Computed values

tetragonal Sr5Cu in P4/mmm by DFT-r2SCAN → volume 45 Å³/atom
tetragonal Sr2ZrPt3Sb4 in P-4m2, +2.4% biaxial strain in (001), no Poisson relaxation by DFT-HSE06 → calculated band gap 0.0 eV
BaSrP2F10 in Imm2 by PET-MAD-S 1.6+D3(BJ) (machine-learned potential) (remark: without LO-TO splitting) → top optical phonon 848 cm-1
cubic Ir7Ni in Fm-3m by PET-OMat-S (machine-learned potential) (remark: without LO-TO splitting) → top optical phonon 203 cm-1
orthorhombic CoRhAg14 in Cmmm by PET-OMat-S (machine-learned potential) → energy of formation 0.1 eV/atom
MgPd5Ga2 in I4/mmm by PBEsol+DMFT → largest lasting moment of a d shell in the paramagnet 0.013 μB, largest instantaneous moment of a d shell 0.649 μB, mass enhancement of the quasiparticles 1.012
tetragonal VRu4Ge3 in I4/mmm by DFT (LDA) → density of states within about 0.2 eV of the Fermi level 0.511 states/eV per atom, spin polarisation near the Fermi level 68.75 %, largest spin moment on one atom 0.688 μB, magnetocrystalline anisotropy (positive for an easy axis) -0.001 meV/atom, magnetocrystalline anisotropy per volume (positive for an easy axis) -0.010 MJ/m³, orbital moment of the most magnetic element 0.000 μB
Fe2Ga2O5 in P-3m1 by r2SCAN+rVV10 → density of states within about 0.2 eV of the Fermi level 0.250 states/eV per atom, spin polarisation near the Fermi level -86.09 %, largest spin moment on one atom 3.666 μB
cubic Ti6In2C in Fm-3m by MACE-MPA-0 (machine-learned potential) (remark: without LO-TO splitting) → top optical phonon 419 cm-1
Mg2PbZnS4 in Pm by DFT (LDA) → mean electron mass 0.50 m_e
bismuthinite (Bi2S3) in Pnma, at 6 GPa by r2SCAN+D3(BJ) → volume 22 Å³/atom; vs experiment: Bi2S3 (Pnma) at ambient pressure: volume 25.35 Å³/atom (diffraction)
triclinic C18H12N4 in P-1, +3% biaxial strain parallel to (001) by BLYP+D3(BJ) → calculated band gap 1.7 eV
IrGe in Pnma by DFT-r2SCAN → energy of formation -0.3 eV/atom; vs experiment: formation enthalpy -66.2 kJ/mol (by direct synthesis calorimetry)
rhombohedral LiCa2AgCl6 in R3, at 1 GPa by N12 (remark: doubtful) → hole mass (harmonic mean over directions) 3.558 m_e
trigonal Ta2W3Co4 in P-3m1 by PBEsol+SOC → density of states within about 0.2 eV of the Fermi level 1.236 states/eV per atom, largest spin moment on one atom 1.381 μB, largest orbital moment on one atom, in size 0.128 μB
cubic Lu2V2O7 in Fd-3m, in the unit cell of Lu2Zr2O7 by PBEsol+DMFT → calculated band gap 0.6 eV
Fe2Pd3 in Cmcm, spins parallel by DFT-HSE06 → net moment 1.5 μB/atom
monoclinic CoMo2Si2 in C2/m by DFT-r2SCAN → density of states within about 0.2 eV of the Fermi level 0.630 states/eV per atom
Sr2Te3 in P-1, on the lattice of Sr2Se3 by DFT-HSE06 → calculated band gap 0.8 eV
monoclinic Sr2ZrIrO6 in C2/m by BEEF-vdW → density of states within about 0.2 eV of the Fermi level 0.416 states/eV per atom, spin polarisation near the Fermi level -63.81 %, largest spin moment on one atom 0.607 μB
Mo3V2 in P4/mmm, on the lattice of Mo3Cr2 by DFT-PBEsol → calculated band gap 0.0 eV
tetragonal Hf5Mn4Fe in P4/mmm by DFT-r2SCAN (remark: doubtful; without LO-TO splitting) → top optical phonon 177 cm-1
Ni4CoAl5 in P4/mmm by SevenNet-0 (machine-learned potential) → elastic constant C44 73.89 GPa, Poisson's ratio (Hill average) 0.380, longitudinal speed of sound in a polycrystal 6.239 km/s, transverse speed of sound in a polycrystal 2.741 km/s, elastic Debye temperature 403.0 K
monoclinic HfPtS4 in P2/m by vdW-DF-C09 → mean electron mass 0.42 m_e
cubic NbCu7 in Fm-3m by DFT-HSE06 (remark: doubtful) → shear modulus (Hill average) 40.90 GPa, Young's modulus (Hill average) 110.5 GPa, elastic constant C11 150.5 GPa, elastic constant C12 109.3 GPa, elastic constant C44 64.48 GPa, Poisson's ratio (Hill average) 0.350
trigonal SbSeBr in P3m1, P3m1 chemical order, 25% hetero-pairs by rSCAN → density of states within about 0.4 eV of the Fermi level 0.368 states/eV per atom
rhombohedral TiInF6 in R-3m by HISS → largest spin moment on one atom 0.516 μB
rhombohedral Co2AuSn4 in R-3m by DFT-r2SCAN → volume 19 Å³/atom
orthorhombic FePtO4 in Imm2 by DFT-r2SCAN → volume 10 Å³/atom
Mn2IrCo2AuAl2 in Imma by DFT-PBEsol → density of states within about 0.4 eV of the Fermi level 0.492 states/eV per atom, spin polarisation near the Fermi level 21.70 %, largest spin moment on one atom 3.291 μB
GeSc4Se7 in P-3m1, +1.5% uniaxial strain along [11-20] by DFT-HSE06 → calculated band gap 1.7 eV
monoclinic Y2Cr2C3 in C2/m, +1% biaxial strain parallel to (001) by PET-OMat-S (machine-learned potential) → energy relative to the unstrained cell 2.192 meV/atom, mean in-plane stress, positive in tension 2.492 GPa